First-principles data

cubic AlLaO₃, +1.5% biaxial strain in the (111) plane
functional: PBE+D3(BJ)
hole conductivity effective mass (directional harmonic mean): 0.933 m_e
strain energy per atom: 6.705 meV per atom
mean in-plane normal stress in the tension-positive convention: 6.562 GPa

trigonal C₄Ge₂Si₅Sn (space group P3m1), +1% biaxial strain in the (10-10) plane
functional: PBE
near-Fermi-level density of states (DOS, window half-width ≈ 0.4 eV): 0.170 states/eV per atom
strain energy per atom: 2.551 meV per atom
mean in-plane normal stress in the tension-positive convention: 2.752 GPa

hexagonal SeTeW (space group P-6m2), -0.75% biaxial strain in the (0001) plane
functional: PBE+D3(BJ)
average volume per atom: 22 Å³ per atom

cubic PdSi (space group F-43m)
functional: PW91
formation energy per atom: 0.0 eV/atom
measured: PdSi (Pnma): formation enthalpy = -57.7 kJ/mol (298 K)

orthorhombic Co₇Pd (space group Fmmm)
functional: vdW-DF-cx
calculated energy band gap: 0.0 eV

tetragonal NbO₄Ti (space group P-4m2), at 3 GPa
functional: PBEsol
average volume per atom: 10 Å³ per atom

trigonal MgO₂Zn (space group P3m1), -1.5% uniaxial strain along [0001]
functional: PBEsol
a: 3.283 angstrom
cell parameter along the c axis: 5.053 angstrom
theoretical density: 4.284 g cm⁻³
average nearest-neighbor distance: 1.972 angstrom
minimum first-shell distance around Mg: 1.964 angstrom
maximum first-shell bond length around magnesium: 1.987 angstrom

pyrite-type RuS₂, at 9 GPa
functional: r²SCAN
average volume per atom: 14 Å³ per atom
measured: RuS2 (Pa-3) at ambient pressure: volume = 14.72 Å³/atom (diffraction)